Simulation summary

Compound; Symmetry; System; Functional; Remark; Result; lab value
AlInO3; Pm-3m, No. 221; on the lattice of LaAlO3; r2SCAN; -; "mean NN distance 2.050 Å; In-site bond length averaged over the 12 nearest neighbours 2.678 Å"; -
Zr4Mo4Al3Ga; Amm2; +1.2% biaxial strain in the (001) plane; PBEsol; -; mean atomic volume 18.0 Å^3/atom; -
Sn2ZrS5Se; P3m1, No. 156; -; PET-OMat-S+D3(BJ) (machine-learned potential); -; lowest optical phonon frequency at Γ (imaginary shown as negative) 23.45 1/cm; -
MgSb2F8; C2/m, No. 12; -; rVV10; -; "hole effective mass (harmonic mean over directions) 2.017 mₑ; shear modulus (VRH average) 18.20 GPa; Young's modulus E in the Hill approximation 48.67 GPa; Voigt-Reuss-Hill Poisson ratio ν_VRH 0.337"; -
RuWNbTa; P4mm, No. 99; -; HSE06; -; calculated energy gap 0.00 eV; -
VReS3Te; P3m1, No. 156; -; rVV10; -; formation energy from the elements -0.48 eV atom⁻¹; -
Au2Ca2AsP; C2/m, No. 12; -; PET-OMat-S+D3(BJ) (machine-learned potential); -; "isotropic aggregate V_S 2.169 km s⁻¹; elastic Debye temperature θ_D 261.5 K"; -
TaSi; Pnma, No. 62; -1% uniaxial strain along [001]; SevenNet-0 (machine-learned potential); -; mean atomic volume 15.3 Å^3/atom; -
TaO; R-3m; -; AM05; -; calculated energy gap 0.00 eV; -
In3NaP2S2; P-4m2, No. 115; -; PBEsol; -; lowest optical phonon frequency at Γ (imaginary shown as negative) 46.53 1/cm; -
MoHfS2Te2; P3m1, No. 156; -; LDA; -; formation energy from the elements -0.82 eV atom⁻¹; -
LuYF2Cl4; C2, No. 5; -; PBEsol; -; mean atomic volume 19.6 Å^3/atom; -
lanthanum copper oxyselenide (LaCuOSe); P4/nmm, No. 129; -; MS0; -; mean atomic volume 17.9 Å^3/atom; volume = 18.19 Å³/atom (diffraction)
Al2Ga2N2AsSb; Pmm2; -; r2SCAN; -; mean atomic volume 18.0 Å^3/atom; -
CdMgSSe; Cm; -; DD-RSH-CAM; -; calculated energy gap 3.35 eV; -
Be2Cd2SSe3; P3m1, No. 156; -; r2SCAN; -; calculated min. direct gap 1.621 eV; -
Mg2GeSn; I4/mmm; -; optB86b-vdW; -; "DOS near E_F (about ±0.2 eV) 0.419 states/eV per atom; average electron speed at the Fermi level 11.41 10⁵ m/s; free-carrier plasma energy averaged over all directions 9.339 eV; ab-plane unscreened plasma frequency 10.11 eV; direction-averaged ρλ 7.675 10⁻¹⁶ Ω m²; ρλ perpendicular to the c-axis 6.811 10⁻¹⁶ Ω m²"; -
LaK2RbI6; R3, No. 146; -; MACE-MPA-0 (machine-learned potential); -; bulk elastic modulus 9 GPa; -
SnSi2; Imma, No. 74; -2.25% biaxial strain in the (001) plane; GFN1-xTB (tight binding); -; mean atomic volume 24.2 Å^3/atom; -
Zn3CdS4; Amm2, No. 38; -1.6% biaxial strain in the (001) plane; PET-MAD-S 1.6 (machine-learned potential); -; mean atomic volume 20.7 Å^3/atom; -
VMoO2; R-3m; -; SevenNet-l3i5 (machine-learned potential); -; mean atomic volume 10.6 Å^3/atom; -
Hf2VMo2; R-3m; +3.6% uniaxial strain along [11-20], other dimensions held; AM05; -; DOS near E_F (about ±0.2 eV) 1.119 states/eV per atom; -
Al5P3As2; R3m, No. 160; -2.4% biaxial strain in the (0001) plane; PBEsol; -; mean atomic volume 20.7 Å^3/atom; -
Al5NbTi2; I4/mmm, No. 139; -; PBEsol; -; mean atomic volume 15.7 Å^3/atom; -
AlY2LuO6; P3m1; -; SCAN+rVV10; -; hole effective mass (harmonic mean over directions) 1.030 mₑ; -
GePb10C; P3m1, No. 156; -; PBEsol; -; mean atomic volume 35.5 Å^3/atom; -
V3Se2; I4/mmm, No. 139; -; r²SCAN+rVV10; without LO-TO splitting; ω_max(Γ) 371 1/cm; -
Sc2PBi; P63/mmc; at 1 GPa; HISS; -; lowest optical phonon frequency at Γ (imaginary shown as negative) 63.13 1/cm; -
Co3SnGe2; P6/mmm, No. 191; -; MS0; -; DOS near E_F (about ±0.2 eV) 0.315 states/eV per atom; -
Ga2In3As2P3; R3m, No. 160; -; PET-MAD-S 1.6+D3(BJ) (machine-learned potential); -; "c44 29.74 GPa; Voigt-Reuss-Hill Poisson ratio ν_VRH 0.286; empirical Vickers hardness estimate 5.011 GPa; polycrystalline longitudinal sound velocity 4.715 km s⁻¹; isotropic aggregate V_S 2.579 km s⁻¹; elastic Debye temperature θ_D 296.1 K"; -
SnGe4Si; Imm2, No. 44; at 3 GPa; HSE12s; -; calculated energy gap 0.69 eV; -
Al2GaN3; Imm2, No. 44; +1% biaxial strain in the (001) plane; r2SCAN; -; mean atomic volume 10.8 Å^3/atom; -